First-principles data

* trigonal Sn2NbSr3O9 (P-3m1, No. 164): r²SCAN (remark: doubtful: a missing or small moment may come from starting with too little spin, or none) calculated VBM–CBM gap 0.00 eV
* Ba2SnPbO6 (C2/m), -2% uniaxial strain along [100]: DD-r2SCANH calculated VBM–CBM gap 2.06 eV
* 1T-PdSe2 (P-3m1), +2% uniaxial strain along [0001]: WC calculated VBM–CBM gap 0.00 eV [expt.: unstrained PdSe2 (Pbca): band gap 0.4 eV (thermal gap)]
* tetragonal Au3Sb (I4/mmm, No. 139): vdW-DF-cx calculated VBM–CBM gap 0.00 eV
* KBiS2 (P-3m1): HISS calculated VBM–CBM gap 2.15 eV [expt.: KBiS2 (R-3m): optical gap 1.55 eV (at room temperature, by diffuse reflectance, on a powder)]
* cubic Na3TeF (Pm-3m, No. 221), uniaxially strained by +1.2% along [111]: SCAN0 calculated VBM–CBM gap 4.26 eV
* hexagonal BaNiO3 (barium nickelate) (P6_3mc, No. 186), uniaxially strained by -1.5% along [11-20]: HISS calculated VBM–CBM gap 3.63 eV
* rhombohedral SnAsS3 (R-3, No. 148): r2SCAN+rVV10 calculated VBM–CBM gap 1.02 eV
* Ta5Ru (Cmmm), +4.5% uniaxial strain along [100], other dimensions held: HISS calculated VBM–CBM gap 0.00 eV
* orthorhombic SnAg2STe2 (Cmc2_1, No. 36): HISS calculated VBM–CBM gap 1.04 eV
* orthorhombic Sn2H3Br (Cmcm, No. 63): HSE06 calculated VBM–CBM gap 1.09 eV
* TaNi (P4/nmm), on the lattice of TaPd: HSE06 calculated VBM–CBM gap 0.00 eV